Simulation summary

HISS+SOC run on Ba2Cu2Cd2S5 (barium copper cadmium sulfide) [No. 12], (1 0 0) surface, 6.6 Å thick film finished: calculated smallest direct gap = 2.502 eV; vs observed: bulk Ba2Cu2Cd2S5 (C2/m): band gap = 2.21 eV (UV-vis diffuse reflectance)
HSE06 run on RbNaTlBi intermetallic [No. 160], (11-20) surface, 7.9 Å thick film finished: calculated smallest direct gap = 0.748 eV
HISS run on InAlSe2 [Cc] finished: calculated smallest direct gap = 1.357 eV, hole mass (harmonic mean over directions) = 0.497 m_e
HSE06 run on K2Ti2O5 (potassium titanium oxide) [No. 12], (0 1 0) surface, 3.8 Å thick film finished: calculated smallest direct gap = 4.865 eV
HSE06 run on (0 1 0)-oriented InAl2B2As5 surface [No. 8], 5.6 Å thick film finished: calculated smallest direct gap = 0.726 eV
HSE12 run on KCNSe [P21/c], (010) surface, 3.7 Å film finished: calculated smallest direct gap = 4.760 eV
PBEsol run on MgCd3Zn2S6 (magnesium cadmium zinc sulfide), (10-10)-oriented film, ~12 Å thick ({11-20} of the parent hexagonal lattice), outermost S replaced by Se finished: calculated smallest direct gap = 2.060 eV
HSE06 run on PbSnTe2 [R-3m], (11-20) surface, 9.0 Å film finished: calculated smallest direct gap = 1.163 eV
HSE06 run on Cd5SSe2Te2 [Cm], (010) surface, 6.6 Å film finished: calculated smallest direct gap = 2.282 eV
HSE06 run on Cs2PdS2 (cesium palladium sulfide) [No. 71], (0 1 0) surface, 7.4 Å thick film finished: calculated smallest direct gap = 2.127 eV
HSE06 run on GaAl3BAs5 [R3m], (11-20) surface, 3.9 Å film finished: calculated smallest direct gap = 2.401 eV
N12-SX run on Ba2OsH6 (barium osmium hydride) [No. 225], (1 1 1) surface, 9.2 Å thick film finished: calculated smallest direct gap = 1.869 eV
HSE06 run on AgInTe2 (silver indium telluride) [No. 33], (0 1 0) surface, 4.5 Å thick film finished: calculated smallest direct gap = 2.513 eV; vs observed: bulk AgInTe2 (I-42d): smallest direct gap = 1.12 eV (300 K, absorption)
HSE06 run on (1 0 0)-oriented MgTl2SiTe4 surface [No. 121], 4.2 Å thick film finished: calculated smallest direct gap = 1.471 eV
LDA run on (0 1 0)-oriented ordered Hg0.2Zn0.8S0.4Te0.6 surface [No. 8], 4.1 Å thick film finished: calculated smallest direct gap = 2.595 eV
PBEsol run on Cs2AuBr7 (cesium gold bromide) [No. 139], (1 0 0) surface, 8.0 Å thick film finished: calculated smallest direct gap = 1.375 eV